- AlCdInO4 in R3m, rhombohedral: DFT (PBEsol) lowest zone-center optical phonon frequency (negative if imaginary) 68.68 1/cm
- ordered Mg1.5Zn0.5GeO4 in R-3m, rhombohedral: rigid-ion Morse (force field) elastic stiffness coefficient c44 78.76 GPa, Hill-averaged Poisson ratio 0.286, polycrystalline longitudinal elastic wave velocity vl 7.796 km/s, S-wave velocity of the polycrystalline material 4.267 km/s, θD from elastic constants 651.4 K
- TiNi2AuZn2 in P4mm: WC average DOS within approximately ±0.2 eV of the Fermi level 0.756 states/eV per atom
- GaAlAsSb in Pmm2, -1.5% uniaxial strain along [100]: DFT (PBEsol) cell parameter a 4.184 angstrom, cell length b 4.121 angstrom, unit-cell edge length c 5.938 angstrom, theoretical density 4.758 g/cc, avg. NN distance rNN 2.517 angstrom, shortest center-to-vertex distance in the Sb coordination polyhedron 2.604 angstrom
- Sr2TiSnO6 in P4/mmm, tetragonal, under +1.12% shear between [001] and [100]: DFT (PBEsol) avg. NN distance rNN 2.129 angstrom, shortest center-to-vertex distance in the Sn coordination polyhedron 1.995 angstrom, maximum distance from Sn to its first-shell neighbors 2.034 angstrom
- orthorhombic CaCl2 in Pnnm, orthorhombic: PW91 atomic volume 28.9 Å3/atom; vs observed: volume = 28.09 Å³/atom (diffraction)
- GeSiO4 in P2, on the lattice of SnSiO4: LAK calculated minimum direct band gap 4.322 eV
- GeTaCSn in Pmm2, orthorhombic: optB86b-vdW average DOS within approximately ±0.2 eV of the Fermi level 0.552 states/eV per atom, Fermi velocity averaged over the Fermi surface 4.670 10⁵ m/s
- Al3As2Sb in P2/m: LDA (VWN) calculated Eg 0.00 eV
- Sn2HgSe3 in P-3m1, trigonal: PET-OMat-S (machine-learned potential) elastic stiffness coefficient c44 2.69 GPa, Hill-averaged Poisson ratio 0.421, polycrystalline longitudinal elastic wave velocity vl 2.499 km/s, S-wave velocity of the polycrystalline material 0.924 km/s, θD from elastic constants 104.4 K
- pseudobrookite Fe2TiO5, +1.5% (100) biaxial strain: DFT (PBEsol) maximum site-projected spin moment 3.828 Bohr magnetons, E(ε) − E(0) 2.947 meV atom⁻¹, mean in-plane stress (negative in compression) 2.936 GPa
- GeSSe in P3m1, trigonal, +0.5% axial strain in the [1-100] direction: PBE+D3 atomic volume 21.7 Å3/atom